DFT results

Within GGA-PBE, wurtzite AlSb (biaxially strained by +2.4% in the (0001) plane) is found to have a volume of 31 Å³/atom. In experiments on unstrained AlSb (F-43m), the volume is 28.86 Å³/atom (diffraction). Within LDA, TiMoAl6 [P4/mmm] is found to have a volume of 15 Å³/atom. orthorhombic TiWAl2Co2 [Imm2] was studied in GGA-PBE, where its volume equals 13 Å³/atom. trigonal ordered Sc0.5In0.5N [P3m1] was studied in GGA-PBEsol, where its volume equals 15 Å³/atom. WSe3 [P4/ncc] was studied in GGA-PBE (remark: doubtful), where its volume equals 33 Å³/atom. Within GGA-PBEsol, trigonal ordered Cd0.5Hg0.5Se [P3m1] (biaxially strained by -3% in the (11-20) plane) is found to have a volume of 28 Å³/atom. Al2SeS [P-6m2] (-2.25% biaxial strain in the (0001) plane) was studied in PET-OMAD-S+D3(BJ) (machine-learned potential), where its volume equals 21 Å³/atom. Within MACE-MPA-0 (machine-learned potential), monoclinic BaSrTi2O6 [Pm] is found to have a volume of 13 Å³/atom.